Calculations on In2S3 [R-3c] (-1% biaxial strain in the (11-20) plane) with r2SCAN (remark: without LO-TO splitting) yield a highest-frequency Γ mode without LO–TO splitting of 348 1/cm. As measured, unstrained In2S3 (tetragonal defect spinel, I41/amd) has a highest zone-centre phonon of 367 cm⁻¹ (Raman scattering). Calculations on HfSr2Se4 [I4/mmm, tetragonal] with r2SCAN yield an E_form of -1.88 eV/atom. Calculations on Zn2Ag3Ca [P6/mmm, hexagonal] with PET-OMat-S (machine-learned potential) yield a bulk modulus of 63 GPa. Calculations on SnCd2Rb2Te4 [C2/m, monoclinic] with LDA yield a volume of 34.0 Å³/atom.